First-principles data

1. Hf1 N1 Sc1 [P-6m2, hexagonal]: r²SCAN a 3.163 Å, cell length c 10.70 Å, density 8.509 g cm⁻³, mean nearest-neighbor separation 2.364 Å
2. Cd6 Se7 Zn1 [R3m, rhombohedral]: PBEsol mean atomic volume 27.3 Å3/atom
3. Al4 As3 P1 [Amm2, orthorhombic]: PBEsol (remark: doubtful) static k value 11.3
4. Cd1 Sn3 Te4 [P4/mmm, tetragonal]: LDA density of electronic states g(E) within roughly 0.2 eV on either side of the Fermi level 0.203 states/eV per atom
5. Al1 Ga1 N2 [R-3m, rhombohedral], under uniaxial strain of +2.4% in the [11-20] direction, other dimensions fixed: r²SCAN mean nearest-neighbor separation 2.051 Å, shortest center-to-vertex distance in the N coordination polyhedron 2.035 Å, distance from nitrogen to the furthest atom in its first coordination sphere 2.120 Å
6. Al5As4Sb [I-4m2]: PET-MAD-S 1.6 (machine-learned potential) elastic stiffness c44 48.97 GPa, isotropic Poisson ratio (VRH) 0.258, Vickers hardness (empirical model) 5.597 GPa, vL (polycrystal) 5.450 km/s, polycrystalline transverse sound velocity 3.113 km/s, Debye temperature (elastic) 356.3 K
7. MgCaTe2 [P4/mmm]: PET-OMAD-S+D3(BJ) (machine-learned potential) mean atomic volume 27.2 Å3/atom
8. Al2 La2 O2 S1 Se3 [Pmc21, orthorhombic]: HISS mean atomic volume 19.4 Å3/atom
9. O2 Pb1 Sr1 [Pmc21, orthorhombic]: HSE06 CBM effective mass 0.35 m₀
10. MgCdZnSe2S [P1]: PBEsol formation energy from the elements -0.86 eV atom⁻¹
11. La1 O1 Se2 Tl1 [Aem2, orthorhombic]: SevenNet-0+D3(BJ) (machine-learned potential) (remark: without LO-TO splitting) highest Γ-point phonon frequency 412 cm⁻¹
12. Cr1 Mg1 O6 Pb2 [I4/m, tetragonal]: r²SCAN density of electronic states g(E) within roughly 0.2 eV on either side of the Fermi level 0.100 states/eV per atom
13. TiAuZn2 [F-43m], on the lattice of TiPdZn2: vdW-DF density of electronic states g(E) within roughly 0.2 eV on either side of the Fermi level 0.521 states/eV per atom, average Fermi velocity 3.832 10⁵ m/s
14. Nb1 S1 [P-6m2, hexagonal]: HSE06 lowest q = 0 optical phonon frequency ν_opt (minus sign if imaginary) 372.8 cm⁻¹
15. Ru1 V1 [P4/nmm, tetragonal]: SOGGA11 density of electronic states g(E) within roughly 0.2 eV on either side of the Fermi level 0.856 states/eV per atom, average Fermi velocity 3.527 10⁵ m/s
16. TeS2 [C2]: M08-HX calculated minimum direct band gap 4.789 eV
17. Au1 Ga1 Ti1 Zn1 [Pmmm, orthorhombic]: HSE06 polycrystalline transverse sound velocity 2.349 km/s, Debye temperature (elastic) 311.9 K
18. Cd3 Mg2 S4 Se1 [R3m, rhombohedral], +1.5% isotropic strain within the (10-10) plane: DSH calculated minimum direct band gap 2.575 eV
19. Hf1 Ni1 Si2 [Pmn21, orthorhombic]: PET-OMat-S (machine-learned potential) formation energy from the elements -0.54 eV atom⁻¹
20. Be2 Hg1 Mg1 Se4 [I-4, tetragonal]: r²SCAN calculated bandgap energy 2.08 eV
21. Al5 As2 Bi1 P2 [R3m, rhombohedral], -1.5% isotropic strain within the (0001) plane: PBEsol (remark: without LO-TO splitting) highest Γ-point phonon frequency 445 cm⁻¹
22. Bi1 In1 O4 [P2/c, monoclinic], (001) plane strained biaxially by +3%, remaining dimensions unchanged: LDA strain-induced change in total energy 21.41 meV atom⁻¹, average in-plane stress (tensile positive) 8.256 GPa
23. Ni1 Rh3 [P-6m2, hexagonal]: RPA@r2SCAN (remark: not the ground state; doubtful) formation energy from the elements 0.06 eV atom⁻¹
24. Mg1 Te3 Zn2 [P-4m2, tetragonal]: r²SCAN lowest q = 0 optical phonon frequency ν_opt (minus sign if imaginary) 34.63 cm⁻¹, lattice thermal conductivity (κxx + κyy + κzz)/3 at 300 K 10.86 W/m-K, κph(300 K) perpendicular to the c axis 12.04 W/m-K, average lattice thermal conductivity of the isotopically pure crystal at 300 K 11.23 W/m-K
25. 3R-MoSSe [R3m], at 4 GPa: r2SCAN+D3(BJ) (remark: without LO-TO splitting) highest Γ-point phonon frequency 451 cm⁻¹; vs experiment: MoSSe (Janus 2H-type monolayer, P3m1): highest zone-centre phonon 444 cm⁻¹ (monolayer, 10 K, Raman)
26. Se2 Zr1 [R-3m, rhombohedral]: rVV10 (remark: without LO-TO splitting) highest Γ-point phonon frequency 232 cm⁻¹
27. Ba1 N1 Pd1 [P42/mmc, tetragonal]: HSE06 density of electronic states g(E) within roughly 0.2 eV on either side of the Fermi level 0.337 states/eV per atom
28. Ge1 P1 Pd2 Sr1 [I4mm, tetragonal]: PBEsol ρ(300 K) 28.7 micro-ohm cm
29. C2 N1 Ti3 [P-3m1, trigonal], [1-100] axis strained uniaxially by +0.8%: PBEsol lowest q = 0 optical phonon frequency ν_opt (minus sign if imaginary) 189.9 cm⁻¹
30. Ge1 Na2 Pb1 Se4 [Cm, monoclinic]: LDA mean atomic volume 23.6 Å3/atom
31. Cu2 Fe1 In1 Se4 [I-42m, tetragonal]: r²SCAN (remark: without LO-TO splitting) highest Γ-point phonon frequency 260 cm⁻¹
32. Cs2 H2 S1 Se1 [Pm, monoclinic]: AFQMC cohesive energy of the solid 2.876 eV atom⁻¹